{"formula": "In₄Al₂As₃Sb₃", "sg": "P3m1", "xc": "Hartree-Fock+SOC", "volume per atom [Å³/atom]": 30.7}
{"formula": "AlSiTe", "sg": "R-3m", "xc": "rev-vdW-DF2", "bulk elastic modulus [GPa]": 33}
{"formula": "ε-Fe", "case": "ε_biax = -0.75% in the (11-20) plane", "xc": "EAM (force field)", "volume per atom [Å³/atom]": 12.3, "measured": "unstrained Fe (Im-3m): volume 11.77 Å³/atom (300 K, diffraction)"}
{"formula": "AlB3N4", "sg": "P-4m2", "case": "+3% uniaxial strain along [110]", "xc": "PBEsol", "lowest Γ-point phonon frequency excluding acoustic modes (imaginary reported as negative) [cm⁻¹]": 272.3, "mean phonon thermal conductivity κ_ph at a temperature of 300 K [W/m-K]": 205.2, "basal-plane (⊥ c) lattice thermal conductivity at T = 300 K [W/m-K]": 242.0, "lattice thermal conductivity κ_L along c at 300 K [W/m-K]": 131.7, "average κ_L at 300 K (isotopically pure) [W/m-K]": 227.2}
{"formula": "MgAgCu₂", "sg": "I4/mmm", "xc": "SG4", "density of states N(E) averaged over approximately E_F ± 0.2 eV [states/eV per atom]": 0.296, "average electron speed at the Fermi level [10⁵ m/s]": 11.47}
{"formula": "Y₃Pd₂Zn", "sg": "P4/mmm", "xc": "r2SCAN", "density of states N(E) averaged over approximately E_F ± 0.2 eV [states/eV per atom]": 0.608, "Drude plasma energy ħω_p averaged over directions [eV]": 4.590, "intraband plasma energy for polarisation parallel to the basal plane [eV]": 5.131, "c-axis Drude plasma frequency [eV]": 3.250, "⟨ρλ⟩ (orientational average) [10⁻¹⁶ Ω m²]": 12.81, "in-plane ρ_0 × λ (⊥ c) [10⁻¹⁶ Ω m²]": 10.46}
{"formula": "Na₃H₂F", "sg": "Immm", "xc": "HSE06", "theoretical minimum direct band gap [eV]": 6.187, "hole conductivity effective mass (directional harmonic mean) [m₀]": 1.574, "VRH shear modulus G [GPa]": 23.64, "E_VRH [GPa]": 56.39, "Poisson's ratio ν_H in the Hill approximation": 0.193, "speed of sound (longitudinal, polycrystalline) [km s⁻¹]": 5.765}
{"formula": "Sn₇Ge₃Si₂", "sg": "P3m1", "xc": "HSE12", "theoretical bandgap [eV]": 0.00}
{"formula": "Sc₂SSe₂", "sg": "Immm", "xc": "mBEEF", "electron band mass [m₀]": 0.56}
{"formula": "Zr3S5Te", "sg": "P3m1", "case": "at 6 GPa", "xc": "LDA", "volume per atom [Å³/atom]": 19.9}
{"formula": "TaRh₂Al", "sg": "I4/mmm", "xc": "PBEsol", "elastic stiffness coefficient c13 [GPa]": 195.6, "elastic stiffness coefficient c33 [GPa]": 356.3, "elastic stiffness coefficient c44 [GPa]": 84.09, "Drude plasma energy ħω_p averaged over directions [eV]": 3.712, "intraband plasma energy for polarisation parallel to the basal plane [eV]": 3.055, "c-axis Drude plasma frequency [eV]": 4.762}
{"formula": "TlI", "sg": "Fm-3m", "case": "fixed TlAt cell", "xc": "r2SCAN", "mean clamped-ion dielectric constant": 4.999, "direction-averaged n(0)": 2.236, "optical anisotropy Δn (n_e − n_o)": 0.000, "measured": "unstrained TlI (Cmcm): electronic permittivity 7.7 (square of refractive index, labelled sodium D line), refractive index 2.78 (at 589 nm, 298 K)"}